Crystal	Space group	System	observed	Functional	Remark	Result
K₂TaNbO₆	#123	at 4 gigapascals	-	rSCAN	doubtful	average electron effective mass 0.42 mₑ
Ti₂ZnN₂	#99	-	-	RPBE	-	volume per atom 16 Å³ per atom
W₂VN₃	#71	cell parameters taken from Nb₂VN₃	-	GGA-PBEsol	-	average DOS within approximately ±0.2 eV of the Fermi level 0.758 states/eV per atom; spin polarization ratio near the Fermi energy 33.88 %; maximum local spin moment 1.395 μ_B
W₂SSe₃	-	two-dimensional structure	-	RPBE	doubtful	ionization potential (IP) 4.9 eV
BiVSe₄	#187	+1% (0001) biaxial strain	-	PBE+D3(BJ)	-	magnetic moment per atom 0.2 μB/atom
TiMoC	P3m1	+2.4% biaxial strain in the (10-10) plane, other dimensions held	-	GGA-PBE	-	mean nearest-neighbor separation 2.125 Å; minimum distance from C to its nearest neighbors 2.121 Å; first-shell C bond distance (max.) 2.150 Å
zincblende cadmium telluride	#216	+1% (110) biaxial strain	unstrained CdTe (F-43m): highest zone-centre phonon 141 cm⁻¹ (Raman scattering)	GGA-PBEsol	without LO-TO splitting	top zone-centre optical mode 140 cm^-1
Mn₃SnP	#166	-	-	r²SCAN	-	average DOS within approximately ±0.4 eV of the Fermi level 0.452 states/eV per atom; maximum local spin moment 3.131 μ_B
Sr₂HfSnO₆	#87	-	-	MACE-MPA-0+D3(BJ) (machine-learned potential)	without LO-TO splitting	top zone-centre optical mode 765 cm^-1
VSn2S3Se3	P3m1	-	-	LDA	-	magnetic moment per atom 0.1 μB/atom
CoVSe₄	#65	-	-	SevenNet-0 (machine-learned potential)	-	volume per atom 19 Å³ per atom
HfTi₅Si₆	#47	at 5 gigapascals	-	r²SCAN	-	volume per atom 14 Å³ per atom
HfZrTiSiO₈	#3	+1% (100) biaxial strain	-	LDA	doubtful	harmonic mean of the directional hole effective masses 2.771 mₑ
SnSi₆C₇	#160	-	-	GGA-PBE	-	calculated lowest direct bandgap 2.331 eV
In₃Al	#123	-	-	optB86b-vdW	-	average DOS within approximately ±0.2 eV of the Fermi level 0.449 states/eV per atom; average electron speed at the Fermi level 10.73 10⁵ m/s
Y2O2Se	P-3m1	+2% uniaxial strain along [0001], other dimensions held	-	GGA-PBEsol	-	average electron effective mass 0.61 mₑ
Sn₂ZnO₃	#12	+3% (001) biaxial strain	-	HSE06@PBE	-	calculated lowest direct bandgap 2.470 eV
boron nitride	#42	+1% [010] uniaxial strain	-	rev-vdW-DF2	-	first-shell N bond distance (max.) 1.449 Å; ⟨ε_⊥⟩ 0.001 %
Mg4HfSnO8	C2/m	-	-	MACE-MPA-0 (machine-learned potential)	-	minimum optical phonon frequency ω_min at the Γ point (imaginary modes negative) 95.21 cm^-1
La₂NiZrO₆	#123	-	-	GGA-PBEsol	-	average DOS within approximately ±0.2 eV of the Fermi level 0.182 states/eV per atom; spin polarization ratio near the Fermi energy 11.52 %; maximum local spin moment 0.407 μ_B
cadmium(II) chloride	#166	-	volume 24.94 Å³/atom (diffraction)	PBE+D3	-	volume per atom 25 Å³ per atom
titania(B)	-	-1.6% (001) biaxial strain	unstrained TiO2 (P42/mnm): volume 10.40 Å³/atom (diffraction)	PET-OMat-S (machine-learned potential)	-	volume per atom 12 Å³ per atom
Sr₂CdWO₆	#59	-	-	r²SCAN+D3(BJ)-ATM	doubtful: it includes the strain energy of another functional's geometry	relative total energy (I4/m phase taken as zero) 53.50 meV/atom
HfSnS₂Te₂	-	two-dimensional structure, uniaxial strain ε_yy = +1.5%, y in-plane and ⊥ shortest lattice vector	-	PET-OMat-S (machine-learned potential)	-	strain energy per atom 0.079 meV/atom; σ_2D (uniaxial, tensile positive) -0.095 N/m
MgCoO2	Cm	+0.5% biaxial strain in the (100) plane	-	GGA-PBE	-	maximum local spin moment 2.367 μ_B; strain energy per atom 0.248 meV/atom; average in-plane normal stress (+ tensile, − compressive) 0.811 GPa
InNbCSn	#156	at 0.5 gigapascals	-	LDA	-	calculated VBM–CBM gap 0.0 eV
SnZrSe4	I-4	-	-	r²SCAN	-	volume per atom 33 Å³ per atom
MnFeSn₄	#97	-	-	GGA-PBEsol	-	volume per atom 18 Å³ per atom
La₂NiSnO₆	#14	FM state	-	GGA-PBE	-	a 5.655 Å; b 5.821 Å; unit-cell edge length c 9.808 Å; density ρ 6.896 g/cm³; mean nearest-neighbor separation 2.156 Å; β (conventional cell) 124.7 deg
BaAg₂ZrTe₄	#35	+0.5% [010] uniaxial strain	-	PET-OMAD-S (machine-learned potential)	-	volume per atom 33 Å³ per atom
Gd₂Fe₁₅Pt₂B₃	#166	-	-	PBE+U	-	volume per atom 13 Å³ per atom
ScPb2NbO6	P4/mmm	-	-	r²SCAN	-	ΔH_f -2.5 eV atom⁻¹